Simulation summary

ordered Ge0.125Si0.875 (P-4m2, no. 115), uniaxially strained by -4.5% along [001], zero transverse strain by Tersoff (force field) -> energy relative to the unstrained cell 18.85 meV/atom, uniaxial stress, positive in tension -6.720 GPa
Cd6SeTe5 (R3, no. 146) by MACE-MPA-0+D3(BJ) (machine-learned potential) (remark: without LO-TO splitting) -> top optical phonon 167 cm-1
Ruddlesden-Popper Ba2ZrO4 (I4/mmm, no. 139), under uniaxial strain of -1% in the [100] direction by PET-MAD-S 1.6 (machine-learned potential) -> volume 17 Å³/atom; vs measured: unstrained Ba2ZrO4 (I4/mmm): volume 17.16 Å³/atom (diffraction)
HgI (Cmme) by r2SCAN+D3(BJ) (remark: doubtful: it relaxed to a cell whose proportions differ from the given one's by over 8%) -> density of states within about 0.2 eV of the Fermi level 0.843 states/eV per atom, mean Fermi velocity 3.022 10⁵ m/s
ScMnNiPt (F-43m, no. 216) by LDA -> net moment 1.1 μB/atom
CuRh2Zn (I-4m2, no. 119) by PBEsol -> density of states within about 0.2 eV of the Fermi level 1.230 states/eV per atom, mean Fermi velocity 1.929 10⁵ m/s, spin polarisation near the Fermi level -4.30 %, shear modulus (Hill average) 64.94 GPa, Young's modulus (Hill average) 176.5 GPa, elastic constant C11 252.8 GPa
Sn2WS5Se (P3m1) by r2SCAN+rVV10 -> density of states within about 0.2 eV of the Fermi level 0.201 states/eV per atom
KAgO (P4/nmm, no. 129) by PBEsol -> lowest optical phonon at the zone centre (negative if imaginary) -122.6 cm⁻¹